Calculated properties

Formula & Space group & Case & experiment & Method & Result \\
\hline
tetragonal Cu4AgAl5 & #123 & +2.4% strain applied along the [110] axis & - & r²SCAN & V/N 13.7 Å³ per atom \\
trigonal AuAgCl6 & #149 & at 1 GPa & - & r²SCAN & calculated direct band gap 0.295 eV \\
tetragonal AgAlSiO4 & #82 & - & - & r²SCAN & average electron effective mass 0.55 m0 \\
tetragonal Au5Cu3 & #123 & - & - & HSE & ΔE_f -0.07 eV atom⁻¹ \\
scrutinyite (PbO2) & - & at 8 GPa & PbO2 (β, P42/mnm) at ambient pressure: optical gap = 1.7 eV & EV93 & calculated band-gap energy 0.00 eV \\
LuPtSi & I41md & - & - & GGA-PBEsol & V/N 18.9 Å³ per atom \\
tetragonal Ta2Ru5Co & #123 & ε_biax = -3% in the (100) plane & - & BEEF-vdW & average DOS within approximately ±0.2 eV of the Fermi level 1.113 states/eV per atom \\
Ta3Nb5N8 & P3m1 & - & - & GGA-PBEsol & ΔE_f -1.37 eV atom⁻¹ \\
trigonal V3WSi2C6 & #156 & P3m1 atomic arrangement with 8% mixed pairs & - & MACE-MPA-0 (machine-learned potential) & V/N 11.4 Å³ per atom \\
triclinic MoCo3SiGe3 & #1 & at 7.5 GPa & - & r²SCAN & V/N 12.4 Å³ per atom \\
orthorhombic Mn2FeAl2B2 & #65 & - & - & GGA-PBEsol & ΔE_f -0.49 eV atom⁻¹ \\
cubic Ba2MnNbO6 & #225 & magnetic moments reversed on every other (001) plane & - & GGA-PBEsol & average DOS within approximately ±0.4 eV of the Fermi level 0.193 states/eV per atom; largest on-site spin moment 3.522 Bohr magnetons; E − E_FM (FM-initialized reference) -35.77 meV per Mn atom \\
trigonal Cd2Mg2SeTe3 & #156 & - & - & B1WC & calculated band-gap energy 2.11 eV \\
monoclinic RuO4 & #15 & - & - & LDA & average electron effective mass 2.52 m0 \\
hexagonal La4InGaN2 & #187 & - & - & GGA-PBEsol & stiffness matrix element C33 102.5 GPa; stiffness matrix element C44 12.53 GPa; Poisson's ratio (Hill) 0.392; longitudinal wave speed c_L in a polycrystal 3.486 km s⁻¹; polycrystalline shear wave velocity 1.471 km s⁻¹; θ_D from the mean sound velocity 172.1 K \\
rhombohedral WS2 & #166 & - & WS2 (R3m): volume = 17.74 Å³/atom (diffraction) & optPBE-vdW & V/N 18.9 Å³ per atom \\
orthorhombic Ce2Ag2O2TeS & #74 & - & - & SOGGA & ΔE_f -1.80 eV atom⁻¹ \\
MgLa2CoCu & P4/mmm & - & - & GGA-PBEsol & average DOS within approximately ±0.2 eV of the Fermi level 0.672 states/eV per atom \\
orthorhombic Ga2Sn4BiAs & #39 & ε_biax = +2.4% in the (001) plane & - & HSE & V/N 32.3 Å³ per atom \\
orthorhombic ReRu4Co3 & #35 & at 1.5 GPa & - & PBEsol+DMFT & largest lasting magnetic moment of any d shell in the paramagnetic regime 0.361 Bohr magnetons; largest unscreened (instantaneous) d-shell local moment 1.554 Bohr magnetons; m*/m_band 1.412 \\
rhombohedral Si5CSn4 & #160 & ε_biax = +1% in the (11-20) plane & - & GFN1-xTB (tight binding) & energy relative to the unstrained structure 0.825 meV atom⁻¹; mean in-plane stress σ_∥ (positive = tensile) 0.809 GPa \\
EuZnSbF & P4/nmm & - & - & SevenNet-0 (machine-learned potential) & bulk modulus B_0 51 GPa \\
C32H34N2O2S2 & P-1 & - & - & MS0 & calculated band-gap energy 0.82 eV \\
monoclinic CsRbO2 & #15 & - & - & r²SCAN & average electron effective mass 1.07 m0 \\